Simulation summary

## AlRbSbH [No. 186]
DFT (r2SCAN) results
theoretical VBM–CBM gap: 2.0 eV

## Be4Mg2SeTe5 [Cm], at 2 GPa
BEEF-vdW results
remark: doubtful
electron effective mass: 0.40 m_0

## Zr4CoN5 [No. 87], AFM, alternating (110) planes
DFT (r2SCAN) results
near-Fermi-level density of states (DOS, window half-width ≈ 0.4 eV): 0.276 states/eV per atom
maximum site-projected spin moment: 2.080 Bohr magnetons
energy relative to the ferromagnetically initialized state: 30.31 meV per Co atom

## Rh3HfB [No. 221]
DFT-PBEsol results
enthalpy of formation: -0.8 eV per atom

## NiZr2GeSi [No. 12], under biaxial strain of -2.4% in the (001) plane
r2SCAN+rVV10 results
near-Fermi-level density of states (DOS, window half-width ≈ 0.2 eV): 0.514 states/eV per atom

## Sr2Mg2SiGe [Pmc21]
MACE-MPA-0 (machine-learned potential) results
lowest optical-branch frequency at the BZ center (negative for an imaginary mode): 78.41 cm⁻¹

## NbGeC2 [No. 156]
DFT (LDA) results
atomic volume: 13 Å³/atom

## Sr3SiO [No. 74], under biaxial strain of +1% in the (100) plane
hybrid DFT (HSE06) results
theoretical direct gap Eg,dir: 0.630 eV
energy relative to the unstrained structure: 1.707 meV atom⁻¹
mean biaxial stress (tension positive): 1.142 GPa
expt.: Sr3SiO (Pnma): optical gap = 0.84 eV (from a Tauc plot for a direct gap, at room temperature, by diffuse reflectance, on a pressed powder)

## Al3Ga2InSb6 [No. 146]
DFT-PBEsol results
shear modulus (VRH average): 27.37 GPa
Young's modulus E in the Hill approximation: 69.67 GPa
elastic tensor component C11: 91.75 GPa
elastic tensor component C12: 35.17 GPa
elastic tensor component C13: 24.95 GPa

## ilmenite-type nickel titanate, R-3 ordering, 25% unlike pairs
DFT (r2SCAN) results
maximum site-projected spin moment: 1.643 Bohr magnetons
expt.: NiTiO3 (R-3): ordered moment = 2.25 μB (for Ni)

## Ga2PdBr4Cl2 [No. 139]
DFT (r2SCAN) results
atomic volume: 27 Å³/atom

## YKS2 [No. 166], fixed KLaS2 cell
DFT-PBEsol results
mean NN distance: 2.941 Å
average distance from the Y site to its 6 nearest neighbors: 2.820 Å

## In2B2N3P [No. 44]
SCAN0 results
theoretical VBM–CBM gap: 1.8 eV

## Hg3PbTe4 [No. 160]
DFT (r2SCAN) results
enthalpy of formation: -0.2 eV per atom

## CoPt2Nb [No. 123]
PET-OMat-S (machine-learned potential) results
enthalpy of formation: -0.5 eV per atom

## ζ-Zn13Mn
HSEsol results
theoretical VBM–CBM gap: 0.0 eV

## HfZr2S4Se2 [No. 8]
r2SCAN+D3(BJ) results
remark: doubtful
electron effective mass: 0.62 m_0

## Al4Cu2Rh [No. 65]
PET-OMat-S (machine-learned potential) results
shear modulus (VRH average): 76.72 GPa
Young's modulus E in the Hill approximation: 191.0 GPa
polycrystalline Poisson's ratio ν (Hill average): 0.245
polycrystalline P-wave velocity: 6.418 km s⁻¹
polycrystalline shear wave velocity: 3.732 km s⁻¹
ΘD (elastic): 504.9 K

## BP (boron phosphide) [No. 194], under biaxial strain of -0.75% in the (0001) plane
GFN1-xTB (tight binding) results
atomic volume: 17 Å³/atom
expt.: unstrained BP (F-43m): volume = 11.68 Å³/atom (diffraction)

## Ni3Co3IrMo [No. 115]
DFT (r2SCAN) results
near-Fermi-level density of states (DOS, window half-width ≈ 0.2 eV): 1.031 states/eV per atom
spin polarization P close to the Fermi level: -0.49 %
maximum site-projected spin moment: 1.810 Bohr magnetons

## InCuPdHf [No. 216]
DFT-PBEsol results
near-Fermi-level density of states (DOS, window half-width ≈ 0.2 eV): 0.382 states/eV per atom
mean magnitude of the group velocity on the Fermi surface: 5.119 10⁵ m/s
shear modulus (VRH average): 43.27 GPa
Young's modulus E in the Hill approximation: 118.5 GPa
elastic tensor component C11: 174.2 GPa
elastic tensor component C12: 140.7 GPa

## MgTl2CdF6 [P4/mmm], at 6 GPa
DFT (LDA) results
remark: doubtful
mh* (harmonic average over directions): 0.848 m_0

## Cu8Ag [No. 139]
MVS results
near-Fermi-level density of states (DOS, window half-width ≈ 0.2 eV): 0.282 states/eV per atom

## HfYNO2 [No. 24]
r2SCAN+rVV10 results
theoretical VBM–CBM gap: 2.9 eV